DFT results

RPBE predicts that tetragonal WRh [P4/mmm, No. 123] (remark: without LO-TO splitting) has a highest Γ-point phonon frequency of 178 cm⁻¹.
GGA-PBEsol predicts that tetragonal Lu<sub>2</sub>ScInN<sub>4</sub> [I-4m2, No. 119] (remark: without LO-TO splitting) has a highest Γ-point phonon frequency of 499 cm⁻¹.
PET-OMat-S (machine-learned potential) gives trigonal ZrSi<sub>5</sub>C<sub>6</sub> [P3m1, No. 156] (remark: without LO-TO splitting) a highest Γ-point phonon frequency of 878 cm⁻¹.
PET-OMat-S (machine-learned potential) predicts that RbMg4ScAs4 [P2/m] (remark: without LO-TO splitting) has a highest Γ-point phonon frequency of 306 cm⁻¹.
PET-MAD-S 1.6 (machine-learned potential) predicts that trigonal In<sub>3</sub>Al<sub>5</sub>Sb<sub>8</sub> [P3m1, No. 156] (remark: without LO-TO splitting) has a highest Γ-point phonon frequency of 320 cm⁻¹.
MACE-MPA-0 (machine-learned potential) gives GeC [P3m1] (-1.5% biaxial strain in the (0001) plane) (remark: without LO-TO splitting) a highest Γ-point phonon frequency of 704 cm⁻¹.
DFT-LDA gives cubic IrSn<sub>2</sub> [Fm-3m, No. 225] (remark: without LO-TO splitting) a highest Γ-point phonon frequency of 154 cm⁻¹.
Experiment gives TiO2 (rutile, P42/mnm) a highest zone-centre phonon of 826 cm⁻¹ (Raman). r²SCAN gives tetragonal TiO<sub>2</sub> (titanium dioxide) [P4<sub>2</sub>/nmc, No. 137] (remark: without LO-TO splitting) a highest Γ-point phonon frequency of 671 cm⁻¹.
GGA-PBEsol gives rhombohedral Al<sub>2</sub>PAs [R3m, No. 160] (+0.5% axial strain in the [0001] direction) (remark: without LO-TO splitting) a highest Γ-point phonon frequency of 414 cm⁻¹.
GGA-PBEsol predicts that trigonal MgSiAs<sub>2</sub> (magnesium silicon arsenide) [P3m1, No. 156] (remark: without LO-TO splitting) has a highest Γ-point phonon frequency of 423 cm⁻¹.
MACE-MPA-0 (machine-learned potential) predicts that tetragonal Pb<sub>2</sub>HfTiO<sub>6</sub> [P4/mmm, No. 123] (remark: without LO-TO splitting) has a highest Γ-point phonon frequency of 718 cm⁻¹.
In experiments on Sn (diamond cubic (alpha-Sn), Fd-3m), the highest zone-centre phonon is 198 cm⁻¹ (film, 300 K, Raman spectroscopy). RPBE gives alpha-tin [Fd-3m, No. 227] (remark: without LO-TO splitting) a highest Γ-point phonon frequency of 171 cm⁻¹.
GGA-PBEsol gives rock-salt zirconium nitride (under uniaxial strain of +2.25% in the [001] direction, other dimensions fixed) (remark: without LO-TO splitting) a highest Γ-point phonon frequency of 498 cm⁻¹.
SevenNet-l3i5 (machine-learned potential) gives orthorhombic BaAg<sub>2</sub>ZrTe<sub>4</sub> [Cmm2, No. 35] (under uniaxial strain of +3% in the [100] direction, other dimensions fixed) (remark: without LO-TO splitting) a highest Γ-point phonon frequency of 228 cm⁻¹.
optB86b-vdW predicts that Be [P63/mmc] (+1.6% biaxial strain in the (0001) plane, other dimensions held) (remark: without LO-TO splitting) has a highest Γ-point phonon frequency of 673 cm⁻¹.
PET-OMat-S (machine-learned potential) gives tetragonal InScAl<sub>2</sub>N<sub>4</sub> [P-42m, No. 111] (remark: without LO-TO splitting) a highest Γ-point phonon frequency of 647 cm⁻¹.